Computed values

[DFT (LDA)] intermetallic NiZnAl4 (I422), (100) facet, d_slab = 12.1 Å: electronic density of states near the Fermi level (within about 0.2 eV) = 0.440 states/eV per atom
[DFT-r2SCAN] hafnium tantalum tungsten carbide Hf2TaWC3 (R3m), Sc_Ta, 1-in-4 replacement: electronic density of states near the Fermi level (within about 0.4 eV) = 0.377 states/eV per atom
[HSE06@PBE] aluminum gallium oxide Al3GaO6 (R3): calculated bandgap = 6.67 eV [expt.: Al3GaO6 (alloy, R-3c): band gap 7.88 eV (film, XPS energy-loss onset)]
[PET-MAD-S 1.6 (machine-learned potential)] HfTiSi2 (P21/m), (110) surface, 6.0 Å film: E_surf = 2.26 J/m2
[DFT-PBEsol] K2NiF4-type Sr2CrO4, (001) facet, d_slab = 18.8 Å: workfunction = 2.52 eV
[revPBE] Li2NiW2O8 (P-1), neutral O vacancy (next to 2 Li, 1 Ni and 1 W), 26-atom cell (remark: doubtful: the moment doesn't fit the electron count, so bands are partly filled on this k-mesh): total magnetic moment per cell = 3.318 μ_B, largest on-site spin moment = 1.373 μ_B
[DFT-r2SCAN] cobalt nickel silicide CoNiSi4 (P4/mmm), Pt_Ni, 1-in-4 replacement: substitutional energy = 0.19 eV
[DFT-r2SCAN] Al, (111)-oriented film, ca. 12 Å thick, outermost aluminum exchanged for indium: workfunction = 3.72 eV
[DFT-PBE] iridium nickel germanide IrNiGe2 (Pmn21), (100) facet, d_slab = 7.2 Å: workfunction = 4.66 eV
[PBEsol+D3(BJ)] BiSbSe2Te (R3m) (remark: doubtful: the gap is so narrow that the bands may be inverted): CBM effective mass = 0.12 m0
[SCAN] SnGeO4 (Pmmm): atomic volume = 10.8 Å3/atom
[DFT-PBEsol] Au, (111)-oriented film, ca. 12 Å thick, outermost gold exchanged for aluminum: avg. NN distance r_NN = 2.773 Å, nearest-neighbour separation between a substitutional atom and the host film = 2.741 Å